{"formula": "ZrTiCu4In2", "sg": "P4/mmm", "xc": "GGA-PBEsol", "lowest optical phonon at the zone centre (negative if imaginary) [cm⁻¹]": 53.81, "resistivity from phonons at 300 K (in the basal plane) [μΩ cm]": 19.51, "resistivity from phonons at 300 K (along c) [μΩ cm]": 18.55, "electron-phonon coupling constant λ": 0.297, "electrons' mean free path at 300 K [nm]": 7.009}
{"formula": "ScAu4In", "sg": "Cmmm", "case": "with the lattice vectors of YAu4In", "xc": "GGA-PBEsol", "electron-phonon coupling constant λ": 0.368, "electrons' mean free path at 300 K [nm]": 8.311}
{"formula": "Zn3Be3Se5Te", "sg": "P3m1", "xc": "PET-OMAD-S (machine-learned potential)", "volume [Å³ per atom]": 20.5}
{"formula": "Mg3BN3", "sg": "P4/mmm", "case": "(001) biaxial strain, ε = +2%", "lab value": "unstrained Mg3BN3 (P63/mmc): volume = 12.46 Å³/atom (diffraction)", "xc": "DFT-LDA", "volume [Å³ per atom]": 10.9}
{"formula": "zincblende ZnS", "case": "-2% axial strain in the [001] direction", "xc": "Stillinger-Weber (force field)", "energy relative to the unstrained cell [meV/atom]": 1.336, "uniaxial stress, positive in tension [GPa]": -1.084}
{"formula": "HfTi2InC", "sg": "P4/mmm", "xc": "SOGGA", "density of states within about 0.2 eV of the Fermi level [states/eV per atom]": 0.703, "shear modulus (Hill average) [GPa]": 97.57, "Young's modulus (Hill average) [GPa]": 243.3, "elastic constant C11 [GPa]": 307.2, "elastic constant C12 [GPa]": 90.76, "elastic constant C13 [GPa]": 75.44}
{"formula": "HfPb2GeO8", "sg": "Cmm2", "xc": "r²SCAN", "remark": "doubtful", "static dielectric constant": 19.5}
{"formula": "Ga2AlN2P", "sg": "Imm2", "xc": "r²SCAN", "hole mass (harmonic mean over directions) [m_e]": 0.445}
{"formula": "SnGe9", "sg": "I-4m2", "xc": "GGA-PBEsol", "density of states within about 0.2 eV of the Fermi level [states/eV per atom]": 0.042, "shear modulus (Hill average) [GPa]": 41.33, "Young's modulus (Hill average) [GPa]": 101.8, "elastic constant C11 [GPa]": 121.5, "elastic constant C12 [GPa]": 26.10, "elastic constant C13 [GPa]": 42.47}
{"formula": "MgTiF6", "sg": "Fm-3m", "case": "on the lattice of MgHfF6", "xc": "HSE", "computed band gap [eV]": 6.65}
{"formula": "AuCN", "sg": "P6mm", "lab value": "a = 3.395, c = 5.08 Å (hexagonal), density = 7.2 g/cm³ (hexagonal, 298 K)", "xc": "r²SCAN+D3(BJ)", "lattice constant a [Å]": 3.344, "density [g/cm³]": 7.538, "mean distance to the nearest neighbour [Å]": 1.416}
{"formula": "CrP2", "sg": "P6_3/mmc", "xc": "optB88-vdW+U", "shear modulus (Hill average) [GPa]": 49.89, "Young's modulus (Hill average) [GPa]": 132.8, "elastic constant C11 [GPa]": 145.6, "elastic constant C12 [GPa]": 114.2, "elastic constant C13 [GPa]": 76.81}